Computed values

When a neutral P vacancy (V<sub>P</sub>) in zinc-blende AlP (54-atom cell) is calculated with DFT (PBEsol), the highest spin magnetic moment among all atomic sites is 0.043 μ_B. We ran vdW-DF-C09 on FeBi<sub>2</sub>ScO<sub>6</sub> (space group R3, no. 146) and found that its highest spin magnetic moment among all atomic sites is 3.991 μ_B. We ran DFT (PBE) on olivine FeLiAsO<sub>4</sub> (remark: not the ground state) and found that its highest spin magnetic moment among all atomic sites is 3.340 μ_B. As measured, NiCsCl3 (P63/mmc) has an ordered moment of 1.1 μB (for Ni, neutron diffraction). We ran optB88-vdW on NiCsCl<sub>3</sub> (space group P6<sub>3</sub>/mmc, no. 194) and found that its highest spin magnetic moment among all atomic sites is 1.413 μ_B. When Pr<sub>2</sub>O<sub>3</sub> (space group P-3m1, no. 164) is calculated with HSE06 hybrid DFT, the highest spin magnetic moment among all atomic sites is 1.892 μ_B. We ran DFT-LDA on Co substituting for Cu in NiCu (space group P-6m2) (8.33% Co) (remark: doubtful) and found that its highest spin magnetic moment among all atomic sites is 1.621 μ_B. In the lab, CrKF3 (C2/m) shows an ordered moment of 3.34 μB (monoclinic perovskite (I112/m), for Cr, 10 K, neutron powder diffraction). We ran DFT (PBE) on monoclinic CrKF<sub>3</sub> and found that its highest spin magnetic moment among all atomic sites is 3.476 μ_B. We ran DFT (PBEsol) on SnFeCu<sub>2</sub>S<sub>4</sub> (space group Fmm2, no. 42) and found that its highest spin magnetic moment among all atomic sites is 2.903 μ_B. Measurements on MnS (α, Fm-3m) find an ordered moment of 5 μB (for Mn, low temperature, neutron diffraction). When MnS (space group R-3m, no. 166) is calculated with DFT (PBEsol), the highest spin magnetic moment among all atomic sites is 3.935 μ_B. We ran r2SCAN+D4 on a neutral As vacancy (V<sub>As</sub>) in InAs (32-atom cell) and found that its highest spin magnetic moment among all atomic sites is 0.048 μ_B. We ran DFT (PBE) on neutral H at an interstitial site (H<sub>i</sub>) in Al<sub>2</sub>Sc<sub>2</sub>YN<sub>5</sub> (space group C2/m, no. 12) (30-atom cell) and found that its highest spin magnetic moment among all atomic sites is 0.107 μ_B. We ran TPSS on VTiHf<sub>2</sub>O<sub>8</sub> (space group Pm, no. 6) and found that its highest spin magnetic moment among all atomic sites is 0.942 μ_B. Measurements on MnKF3 (Pm-3m) find an ordered moment of 5.1 μB (perovskite, for Mn, neutron diffraction). When cubic perovskite MnKF<sub>3</sub> (space group Pm-3m, no. 221) is calculated with r2SCAN meta-GGA, the highest spin magnetic moment among all atomic sites is 4.568 μ_B. We ran MS2 on MnLi<sub>2</sub>O<sub>2</sub>F (space group Cc, no. 9) and found that its highest spin magnetic moment among all atomic sites is 3.644 μ_B. When a nanosheet of GeCrTe<sub>3</sub> (space group R-3, no. 148) (2 layers) is calculated with LDA+U, the highest spin magnetic moment among all atomic sites is 3.449 μ_B. When a nanosheet of Bi<sub>2</sub>MnTe<sub>4</sub> (space group R-3m, no. 166) (1 layer) is calculated with PBE+D3(BJ) (remark: not the ground state), the highest spin magnetic moment among all atomic sites is 4.249 μ_B.